First-principles data

We ran HSE on rhombohedral TiBiO₃ (#148) and found that its theoretical minimum vertical band gap is 1.682 eV.
When tetragonal Ba₄BiSb (#107) (biaxially strained by -1.6% in the (001) plane) is calculated with GGA-PBE, the perpendicular strain ε_⊥ along the (001) normal is 0.755 %.
When hexagonal NbSnS₄ (#187) is calculated with r2SCAN+rVV10, the formation energy from the elements is -0.73 eV per atom.
We ran GGA-PBEsol on alpha-germanium telluride (biaxially strained by +3% in the (0001) plane) and found that its cell volume per atom is 27.0 Å^3/atom. In experiments on unstrained GeTe (Fm-3m), the volume is 27.27 Å³/atom (diffraction).
We ran DFT-LDA on monoclinic Ge₃Si₅ (#8) and found that its theoretical band gap E_g is 0.44 eV.
When gamma-Ge3N4 (Fd-3m) is calculated with GGA-PBE, the cell volume per atom is 10.3 Å^3/atom.
We ran HSE06@PBE on monoclinic Sb₂AsPO₁₀ (#5) (-1.5% uniaxial deformation along [001]) and found that its theoretical minimum vertical band gap is 3.971 eV.
When monoclinic K₄LiAlF₈ (#12) is calculated with GGA-PBE, the unit cell dimension a is 14.03 Å, the lattice parameter b is 3.865 Å, the c is 8.356 Å, the ρ is 2.633 g/cm^3, the average nearest-neighbor distance is 2.126 Å and the lattice angle β of the conventional cell is 107.6 degrees.